First-principles data

Crystal & Symmetry & Case & experiment & Method & Remark & Result \\
\hline
Cu₂NiCo₃S₈ & R3m & - & - & r2SCAN meta-GGA & - & max. atomic moment 0.55 μB; Js 0.00 T; absolute DOS spin polarization at EF 0.0 %; energy of the lowest non-ferromagnetic order relative to the ferromagnetic state -7 meV per magnetic atom \\
Sr₃SCl₄ & P6₃mc & - & - & HSE06 hybrid DFT & - & calculated band gap 5.04 eV \\
Sr₂MnO₄ & I4/mmm & - & - & GGA-PBE & - & magnetization M 0.00 μB/atom \\
cubic perovskite strontium ferrate(IV) & - & - & ordered moment = 2.7 μB (perovskite, for Fe, 77 K, helical spin structure), saturation moment per atom = 0.7 μB (in a saturating field, 4 K, pulsed-field magnetization along [111]) & r2SCAN meta-GGA & - & max. atomic moment 3.18 μB; Js 0.81 T; absolute DOS spin polarization at EF 10 % \\
BaSr₂Au₂Sb₂ & Immm & - & - & GGA-PBE & - & atomic volume 32.1 Å^3/atom \\
ThPtAs & P63/mmc & - & - & GGA-PBE & - & ΔEf -1.19 eV/atom \\
Sr₃MnTc₂O₈ & Pmc2₁ & - & - & r2SCAN+U & - & ΔEf -2.51 eV/atom \\
Rb₂CrI₄ & Cmce & - & - & r2SCAN+rVV10 & the magnetic order is undecided & magnetization M 0.57 μB/atom \\
KV₄O₈ & I4/m & - & volume = 11.13 Å³/atom (diffraction) & r2SCAN meta-GGA & - & atomic volume 11.1 Å^3/atom \\
OsSb2 & Pa-3 & - & OsSb2 (Pnnm): band gap = 0.2 eV & GGA-PBE & - & calculated band gap 0.00 eV \\
Ni₄O₅ & P3̄m1 & - & - & r2SCAN meta-GGA & - & atomic volume 9.3 Å^3/atom \\
MgCuP & P6₃/mmc & - & - & r2SCAN meta-GGA & - & magnetization M 0.00 μB/atom \\
AgPaSe₃ & Cmcm & temperature: 300 & - & scattering in proportion to the density of states in r2SCAN with spin-orbit coupling & - & Seebeck coefficient α (no doping, 300 K, 1/τ ∝ DOS) 83 uV/K \\
Ca₂Mg₃Zn₃Ge₃ & P6̄2m & - & - & r2SCAN meta-GGA & - & atomic volume 20.5 Å^3/atom \\
AsSCl & Pnma & - & - & HSE06 hybrid DFT & - & calculated smallest direct band-gap energy Eg,dir 2.54 eV \\
Heusler Ru2TiSn & Fm-3m & - & - & GGA-PBE & - & ΔEf -0.55 eV/atom \\